[HSE06] Pb4SnSe3Te2 (space group R3m): calculated smallest direct gap = 0.697 eV
[PBEsol] Cd2Pb2SSe3 (space group R3m, #160), at the lattice parameters of Sn2Cd2SSe3: calculated smallest direct gap = 0.527 eV
[PBEsol] orthorhombic LaScO3 (space group Pnma), +2.4% uniaxial strain along [010]: calculated smallest direct gap = 3.933 eV; vs measured: unstrained LaScO3 (Pnma): band gap = 6.0 eV (onset of optical conductivity)
[DSH+SOC] CsAgBr2 (space group P4/nmm): calculated smallest direct gap = 5.231 eV
[HSE06] ZnV2O6 (zinc metavanadate) (space group Amm2, #38), under 4 GPa: calculated smallest direct gap = 3.288 eV; vs measured: ZnV2O6 (C2/m) at ambient pressure: smallest direct gap = 2.6 eV (powder, diffuse reflectance)
[SG4] ZnCd2BeTe4 (space group R3m, #160): calculated smallest direct gap = 0.989 eV
[r²SCAN0] ReRb3O4 (space group I-42m, #121), at the lattice parameters of Cs3ReO4: calculated smallest direct gap = 4.279 eV
[HSE06] monoclinic lanthanum orthoniobate, uniaxially strained by -1.6% along [001]: calculated smallest direct gap = 5.397 eV; vs measured: LaNbO4 (C2/c): optical gap = 4.35 eV (from a fit that allows for excitons, at an unstated temperature, by diffuse reflectance, on a powder)
[HSE06] CuScCaTe3 (space group P2_1/m, #11), at the lattice parameters of SrScCuTe3: calculated smallest direct gap = 1.014 eV
[r2SCAN] ZnMg2O3 (space group I4/mmm, #139), +2.4% strain along [110], no Poisson relaxation: calculated smallest direct gap = 3.978 eV
[TASK] AlVO4 (aluminium orthovanadate) (space group Cmcm, #63): calculated smallest direct gap = 3.856 eV
[HSE06] Li3Cs3P2 (space group R-3m, #166): calculated smallest direct gap = 2.379 eV
[r2SCAN] CdZnSSe (space group Cm, #8): calculated smallest direct gap = 1.584 eV; vs measured: Cd0.5Zn0.5S0.5Se0.5 (wurtzite, P63mc): band gap = 2.43 eV (film, 300 K, optical transmission)
[M06-SX] Mg2Cd3SeTe4 (space group I-4m2, #119), under 2 GPa: calculated smallest direct gap = 2.152 eV
[PBEsol] PbSr3O4 (space group Amm2, #38), ε_biax = +4.5% in the (100) plane: calculated smallest direct gap = 1.913 eV
[PBEsol] GeN2 (space group Pa-3, #205), at the lattice parameters of SiN2: calculated smallest direct gap = 4.905 eV
[PBEsol] Hg3MgS4 (space group I-42m, #121): calculated smallest direct gap = 0.363 eV
[DD-RSH-CAM] AlMg2NaTe4 (space group I-42m, #121), under 1.5 GPa: calculated smallest direct gap = 3.456 eV
[SCAN0] TlKO2 (space group P-3m1, #164), at the lattice parameters of KInO2: calculated smallest direct gap = 3.410 eV
[M05] orthorhombic magnesium silicon nitride, +2.4% strain along [100], no Poisson relaxation: calculated smallest direct gap = 7.091 eV; vs measured: MgSiN2 (Pna21): smallest direct gap = 6.35 eV (film, optical transmittance)
[DD-PBE0] Al2InBN4 (space group P-42m, #111), uniaxially strained by +3.6% along [001]: calculated smallest direct gap = 3.463 eV
[HSE06+D3(BJ)] MoW3S5Se3 (space group P3m1, #156), uniaxially strained by -0.8% along [11-20]: calculated smallest direct gap = 1.782 eV, energy relative to the unstrained cell = 0.904 meV/atom, uniaxial stress, positive in tension = -2.095 GPa
[LDA] CdMg3SSeTe2 (space group Cm, #8), under 3 GPa: calculated smallest direct gap = 1.503 eV
[TASK] LuAg3Br6 (space group R3, #146): calculated smallest direct gap = 3.712 eV